{"compound": "NiTi2NbN5", "space_group": "#12", "method": "r²SCAN", "crystal density [g/cm^3]": 6.06, "E_coh per atom [eV/atom]": 6.05, "DOS at EF [per eV per atom]": 0.032}
{"compound": "P2O2Te", "space_group": "#1", "method": "r²SCAN+rVV10", "crystal density [g/cm^3]": 3.79, "ΔE vs. competing phases [meV atom⁻¹]": 63, "E_coh per atom [eV/atom]": 4.21}
{"compound": "ScNb3O6", "space_group": "P-62m", "method": "r²SCAN", "volume per atom [Å^3/atom]": 12.0}
{"compound": "BaI2", "space_group": "P-3m1", "expt.": "BaI2 (Pnma): cohesive energy 236.3 kcal/mol; BaI2 (orthorhombic, Pnma): density 5.15 g/cm³ (298 K)", "method": "r²SCAN", "crystal density [g/cm^3]": 3.95, "E_coh per atom [eV/atom]": 3.55}
{"compound": "(0001)-oriented FeSc2AlO6 surface", "space_group": "#187", "method": "r²SCAN+U", "remark": "may be polar", "surface energy per unit area [J/m^2]": 1.53}
{"compound": "ReMnGe2", "space_group": "#11", "method": "r²SCAN", "volume per atom [Å^3/atom]": 15.4}
{"compound": "CeTaC2", "space_group": "#166", "method": "r²SCAN", "compression modulus [GPa]": 218}
{"compound": "(111)-oriented FeN surface", "space_group": "#216", "method": "r²SCAN", "remark": "may be polar", "surface energy per unit area [J/m^2]": 1.68}
{"compound": "Ti4CN", "space_group": "#14", "method": "r²SCAN", "modulus of elasticity in shear [GPa]": 128, "Young's modulus of elasticity [GPa]": 318}
{"compound": "CaCd2P2", "space_group": "#164", "method": "HSE06 under pressure (with r²SCAN's cells and pressures)", "HSE06 volume deformation potential of the minimum direct band gap [eV]": -3.82}
{"compound": "CaAgCuCl4", "space_group": "#91", "method": "r²SCAN", "formation energy [eV/atom]": -1.50}
{"compound": "Cr2Si", "space_group": "I4/mcm", "method": "r²SCAN", "calculated energy gap [eV]": 0.00}
{"compound": "orthorhombic CaCl2", "space_group": "#58", "expt.": "formation enthalpy -795.7 kJ/mol (298 K, experimental value from the JANAF tables)", "method": "r²SCAN", "formation energy [eV/atom]": -2.74}
{"compound": "Ti3Mn2CuO", "space_group": "Fd-3m", "system": "double counting: fixed, bands: pbesol, kelvin: 600", "method": "PBEsol+DMFT at 600 K with a fixed double counting", "magnetic-ion contribution to the states at the poorer edge of the DMFT gap (0 if there is no gap or a wide band sets it) [%]": 0.00}
{"compound": "NbCuSiSb", "space_group": "#99", "method": "r²SCAN+rVV10", "calculated energy gap [eV]": 0.00}
{"compound": "Y2AgIn2", "space_group": "P21/m", "method": "r²SCAN", "remark": "the magnetic order is undecided", "maximum on-site magnetic moment [Bohr magnetons]": 0.08, "μ0M [T]": 0.01, "magnitude of the spin polarisation P at the Fermi energy [%]": 15, "energy of the lowest non-ferromagnetic order relative to the ferromagnetic state [meV per magnetic atom]": 3}